DFT results

formula & symmetry & system & method & remark & theoretical direct band gap [eV] & expt. \\
\hline
Bi3SbS3 & P21/m, no. 11 & (100)-plane biaxial strain: +2% & HSE & - & 0.967 & - \\
BaSeI & Immm, no. 71 & - & HLE16 & - & 2.659 & - \\
C3H3BrN2O3 & P21/m, no. 11 & (100)-plane biaxial strain: +1% & LDA & - & 3.145 & - \\
InS (indium(II) sulfide) & Pnnm, no. 58 & ε_[001] = +0.5%, uniaxial & GLLB-SC & - & 2.970 & unstrained InS (orthorhombic, Pnnm): smallest direct gap = 2.58 eV (single crystal, 10 K, optical absorption) \\
CsAuSe2 & P4/mbm, no. 127 & under 1 GPa pressure & HSE12 & - & 2.434 & - \\
GaSbO4 & C2/m & +0.75% shear strain between [010] and [001] & GGA-PBEsol & - & 1.451 & - \\
Cr2S3Se & P3m1, no. 156 & (0001)-plane biaxial strain: +1% & rMGGAC & doubtful: the gap is so narrow that the bands may be crossed or inverted & 0.450 & - \\
Bi2TaPO8 & P2/c, no. 13 & - & HSE & - & 5.287 & - \\